monoclinic MoReS$_{4}$ [Pm, no. 6], freestanding sheet, 1-layer-thick film by HSEsol -> calculated band gap E$_{g}$ 1.0 eV
Ag1 Cl6 Cs2 Ir1 [Fm-3m], (110) face, 14.2 Å film by HSE06 -> calculated band gap E$_{g}$ 1.8 eV
tetragonal BaMgPtGe$_{2}$(100) slab [I$\bar{4}$m2, no. 119], 6.6 Å thick by HSE06 -> calculated band gap E$_{g}$ 0.0 eV
trigonal PdTl$_{2}$F$_{6}$(10$\bar{1}$1) slab [P$\bar{3}$m1, no. 164], 10.4 Å thick by HSE06 -> calculated band gap E$_{g}$ 3.7 eV
Mg2BeHg9S6Te6 [Cm] by PBEsol -> calculated band gap E$_{g}$ 0.0 eV
tetragonal Sc$_{2}$AsSb(110) slab [P4/mmm, no. 123], 11.2 Å thick by WC -> calculated band gap E$_{g}$ 0.0 eV
hexagonal diamond elemental silicon by PBEsol -> calculated band gap E$_{g}$ 0.3 eV [measured: band gap 1.2 eV (4-layer polytype, optical transmission)]
Hf2Zn3 [Cmcm], (001) surface, 4.2 Å film by HISS -> calculated band gap E$_{g}$ 0.0 eV
orthorhombic CaNi$_{2}$P$_{4}$(010) slab [Fddd, no. 70], 4.6 Å thick by r2SCAN+rVV10 -> calculated band gap E$_{g}$ 0.0 eV
TiTaW2 [Imm2] by vdW-DF2 -> calculated band gap E$_{g}$ 0.0 eV
TiV3 [Cmcm], (001) surface, 8.4 Å film by HSEsol -> calculated band gap E$_{g}$ 0.0 eV
triclinic Ni$_{2}$SeTe$_{2}$(010) slab [P$\bar{1}$, no. 2], 10.6 Å thick by PBEsol -> calculated band gap E$_{g}$ 0.0 eV
tetragonal LaCoBC(001) slab [P4/nmm, no. 129], 7.7 Å thick by HISS -> calculated band gap E$_{g}$ 0.0 eV
Co3CuAl4 [P4/mmm], (110) surface, 6.0 Å film by HSE06 -> calculated band gap E$_{g}$ 0.0 eV
cubic BeHg$_{3}$S$_{4}$ [P$\bar{4}$3m, no. 215] by HSE06 -> calculated band gap E$_{g}$ 1.3 eV
cubic OsGe [P2$_{1}$3, no. 198] by GW (G0W0@PBEsol) -> calculated band gap E$_{g}$ 0.6 eV
NbGeAs [P4/nmm] by HSE06 -> calculated band gap E$_{g}$ 0.0 eV
AlSnO3 [P-31m], (10-10) surface, 8.6 Å film by HSE06 -> calculated band gap E$_{g}$ 3.6 eV
Bi2SbTe4 [Imma] by AM05 -> calculated band gap E$_{g}$ 0.0 eV
orthorhombic Au$_{2}$Ag$_{3}$Cu$_{2}$(100) slab [Cmmm, no. 65], 10.2 Å thick by HSE06 -> calculated band gap E$_{g}$ 0.0 eV
monoclinic InRhBr$_{6}$ [C2, no. 5], freestanding sheet, 2-layer slab by r2SCAN+D3(BJ) -> calculated band gap E$_{g}$ 2.0 eV
ZrSnS2Se2 [C2/m] by HSE06+D3(BJ) -> calculated band gap E$_{g}$ 0.5 eV
tetragonal W$_{6}$Mo [I4/mmm, no. 139] by TASK -> calculated band gap E$_{g}$ 0.0 eV
TiNiP [Pnma], (001) surface, 6.9 Å film by r2SCAN -> calculated band gap E$_{g}$ 0.0 eV
TiNi4P2 [P42/mnm], (001) surface, 8.8 Å film by HISS -> calculated band gap E$_{g}$ 0.0 eV
hexagonal Hf$_{6}$PtP$_{2}$ [P$\bar{6}$2m, no. 189] by r2SCAN -> calculated band gap E$_{g}$ 0.0 eV
rhombohedral SrMgPd$_{2}$(11$\bar{2}$0) slab [R$\bar{3}$m, no. 166], 4.5 Å thick by LDA -> calculated band gap E$_{g}$ 0.0 eV
monoclinic Ru$_{2}$Si(001) slab [C2/m, no. 12], 21.7 Å thick by HSE12s -> calculated band gap E$_{g}$ 0.0 eV
orthorhombic Ti$_{2}$GeSi$_{3}$(110) slab [Pmm2, no. 25], 6.7 Å thick by r2SCAN -> calculated band gap E$_{g}$ 0.0 eV
LaIrAl3, (100) film, about 9 Å thick, with Ge for the outermost Al by HSE06 -> calculated band gap E$_{g}$ 0.0 eV
tetragonal YRhAu$_{2}$ [I$\bar{4}$m2, no. 119] by r2SCAN+SOC -> calculated band gap E$_{g}$ 0.0 eV
KIn2ClBr2 [I4/mmm], (110) surface, 12.9 Å film by HSE06 -> calculated band gap E$_{g}$ 2.9 eV